Computed values

HSE06 predicts that Pt(W) in monoclinic WAs₂ (tungsten diarsenide) [C2/m] (1 in 12) has a density of states within about 0.4 eV of the Fermi energy of 0.273 states/eV per atom.

OFR2 predicts that CsCl-type cobalt monosilicide [Pm-3m] has a density of states within about 0.4 eV of the Fermi energy of 0.597 states/eV per atom, a spin polarization ratio near the Fermi energy of -56.34 % and a highest spin moment of any atom of 0.745 μB.

LDA predicts that neutral Fᵢ in orthorhombic MoS₈WZr₂ [Pmm2] (24-atom cell) (remark: doubtful: the cell, or its vacuum, may be too small for this result) has a density of states within about 0.4 eV of the Fermi energy of 0.555 states/eV per atom.

r2SCAN gives gamma′-trinickel aluminide [Pm-3m] a density of states within about 0.4 eV of the Fermi energy of 0.629 states/eV per atom, a spin polarization ratio near the Fermi energy of -50.50 % and a highest spin moment of any atom of 0.329 μB. In the lab, it shows an ordered moment of 0.075 μB (cubic Cu3Au type (L1_2), for Ni, magnetisation).

PBEsol gives Cl(Te) in hexagonal As₂Sc₃Te [P6₃/mmc] (1 in 8) a density of states within about 0.4 eV of the Fermi energy of 0.307 states/eV per atom.

r²SCAN+SOC gives Tl(Al) (site 2 of 3) in tetragonal Al₄Cu₃La₂Pt [P-4m2] (1 in 16) a density of states within about 0.4 eV of the Fermi energy of 0.590 states/eV per atom.

HISS gives Co(Ni) in tetragonal Al₈NiZr₂ [P4/mmm] (1 in 4) a density of states within about 0.4 eV of the Fermi energy of 0.284 states/eV per atom.

PBEsol gives orthorhombic Ir₂Te₂Y₇ [Imm2] a density of states within about 0.4 eV of the Fermi energy of 0.808 states/eV per atom.

optB88-vdW gives Mg(Ag) in tetragonal AgGa₅In [P4/mmm] (1 in 8) a density of states within about 0.4 eV of the Fermi energy of 0.395 states/eV per atom.

PBEsol predicts that Mn(Ni) in rhombohedral CuNiSrZn [R3m] (1 in 8) has a density of states within about 0.4 eV of the Fermi energy of 0.530 states/eV per atom, a spin polarization ratio near the Fermi energy of -6.78 %, a total spin moment m_s of the cell of 3.682 μB and a highest spin moment of any atom of 3.438 μB.

HSE06 gives ZnVAlO4 [Imma] a density of states within about 0.4 eV of the Fermi energy of 0.000 states/eV per atom and a highest spin moment of any atom of 1.655 μB.

HSE06 gives neutral V(Zr) (site 1 of 2) in tetragonal OPb₂Zr₆ [P4/mnc] (36-atom cell) a density of states within about 0.4 eV of the Fermi energy of 0.572 states/eV per atom.

HSE06 gives Be substituting for Al in Pt3Al [Pm-3m] (1 in 8) a density of states within about 0.4 eV of the Fermi energy of 0.510 states/eV per atom.

optPBE-vdW predicts that AlB2-type MgB2 [P6/mmm] has a density of states within about 0.4 eV of the Fermi energy of 0.230 states/eV per atom.

PBEsol predicts that monoclinic As₂Ni₅ [C2/c] has a density of states within about 0.4 eV of the Fermi energy of 0.664 states/eV per atom.

r2SCAN gives Sn(Ge) in tetragonal CuGe₂PdSr [I-4m2] (1 in 10) a density of states within about 0.4 eV of the Fermi energy of 0.421 states/eV per atom.